Simulation summary

crystal; space group; case; observed; theory; remark; result
NiTi; P31m, #157; +2% strain along [0001], no Poisson relaxation; unstrained NiTi (austenite, Pm-3m): band gap 0 eV (metallic, no gap); GGA-PBEsol; -; calculated band gap 0.0 eV
Cs2AgCuTe2; P-6m2, #187; -; -; SevenNet-0 (machine-learned potential); -; lowest optical phonon frequency at Γ (imaginary shown as negative) 24.82 1/cm
C18H10Cl2O2Se2; P-1; at 1 GPa; -; HSE06+D3; -; volume 11 Å3/atom
Ti2MnPt2CuMg2; P-4m2, #115; -; -; HSE06; -; density of states N(E) averaged over approximately EF ± 0.2 eV 0.305 states/eV per atom
InGaMgO4; R3m, #160; -; -; HSE03; -; calculated direct band gap 3.619 eV
MgIn2SiN4; I-42m, #121; -; -; r²SCAN; -; "directionally averaged hole effective mass (harmonic mean) 1.140 m_0; Voigt–Reuss–Hill shear modulus 78.16 GPa; Young's modulus E in the Hill approximation 201.8 GPa; C11 237.8 GPa; C12 114.3 GPa"
Pd4Au2Ag3; C2/m, #12; -; -; EAM (force field); -; lowest optical phonon frequency at Γ (imaginary shown as negative) 58.54 1/cm
SnGeSc4S8; R3m; -; -; PBEsol0; -; calculated band gap 2.2 eV
Zr2MnCu; Immm, #71; +3% (001) biaxial strain; -; r²SCAN; -; volume 17 Å3/atom
ZrSn3SSe7; P3m1, #156; -; -; LDA; -; formation energy from the elements -0.6 eV atom⁻¹
Sc3SnN2; P6_3/mmc, #194; -; -; SevenNet-l3i5 (machine-learned potential); -; volume 16 Å3/atom
C40 TiSi2; P6_222, #180; +1% (10-10) biaxial strain; unstrained TiSi2 (Fddd): volume 14.14 Å³/atom (diffraction); PET-MAD-S 1.6 (machine-learned potential); -; volume 14 Å3/atom
Mn3Pt; Pm-3n; -; -; PET-OMat-S (machine-learned potential); not the ground state; "longitudinal wave speed cL in a polycrystal 6.012 km/s; polycrystalline transverse sound velocity 2.033 km/s; Debye temperature derived from elastic moduli 288.4 K"
Au3Cu3Ga2; Pmmm; -; -; PET-OMat-S (machine-learned potential); -; "Voigt–Reuss–Hill shear modulus 19.95 GPa; Young's modulus E in the Hill approximation 56.67 GPa; Poisson's ratio (Hill) 0.421; longitudinal wave speed cL in a polycrystal 3.401 km/s; polycrystalline transverse sound velocity 1.259 km/s; Debye temperature derived from elastic moduli 171.8 K"
GdCoGe3; Cmmm; -; -; HSE06; -; "density of states N(E) averaged over approximately EF ± 0.2 eV 0.275 states/eV per atom; DOS spin polarization near EF -18.29 %; maximum atom-resolved spin moment 7.068 μB; ΔE relative to I4mm -14.59 meV/atom"
BeAg2HfS4; I-42m; -; -; r²SCAN; -; formation energy from the elements -0.9 eV atom⁻¹
CaNaAuGeS4; C2; -3% biaxial strain in the (010) plane; -; HSE06; -; volume 23 Å3/atom
Ba3HfZr2P6; C2/m, #12; -; -; r²SCAN; -; Debye temperature derived from elastic moduli 337.7 K
Ti4FeC2N3; R3m; -; -; revTPSS; -; density of states N(E) averaged over approximately EF ± 0.2 eV 0.197 states/eV per atom
MnGe2F6; P-1, #2; -; -; r2SCAN+rVV10; doubtful: it includes the strain energy of another functional's geometry; formation energy from the elements -2.5 eV atom⁻¹
ScPtPdCu; Pmmm; -; -; GGA-PBEsol; without LO-TO splitting; top zone-centre optical mode 243 1/cm
NiPtF6; R-3, #148; -; -; PBEsol+U; -; maximum atom-resolved spin moment 1.849 μB
Ba6IrO; P-31m, #162; -; -; r²SCAN; -; bulk modulus B 12 GPa
pyrophyllite dehydroxylate (Al2Si4O11); -; -; -; rev-vdW-DF2; -; average electron effective mass 0.50 m_0
Sr2FeMoO6; P4/mmm, #123; -; Sr2FeMoO6 (double perovskite, P4/mmm): density 5714 kg/m³; r²SCAN; doubtful; "lattice constant a 5.602 Å; c lattice constant 3.945 Å; ρ 5.673 g cm⁻³; ⟨dNN⟩ 2.113 Å"
SrPbGe2O6; Fm-3m, #225; uniaxial strain ε = -1.5% along [111]; -; r²SCAN; -; "E_strain 3.229 meV/atom; tension-positive uniaxial stress -5.846 GPa"
NbTi2SiC4; P3m1, #156; -; -; r²SCAN; -; formation energy from the elements -0.2 eV atom⁻¹
InGaAl4Sb2As4; C2/m, #12; -; -; GGA-PBEsol; -; density of states N(E) averaged over approximately EF ± 0.4 eV 0.426 states/eV per atom
Mg2SiO4; Cmc2_1, #36; -; -; revTPSS; doubtful; directionally averaged hole effective mass (harmonic mean) 1.238 m_0
SnC; P6_3mc, #186; -; -; HSE06@PBE; -; calculated band gap 1.6 eV
HfFe6Ge6; P6/mmm, #191; under biaxial strain of -2.4% in the (10-10) plane, other dimensions fixed; -; GGA-PBEsol; -; magnetization M 0.5 μ_B/atom
MgHg2S3; Cc, #9; uniaxial strain ε = +1.2% along [010]; -; GGA-PBEsol; -; calculated band gap 0.6 eV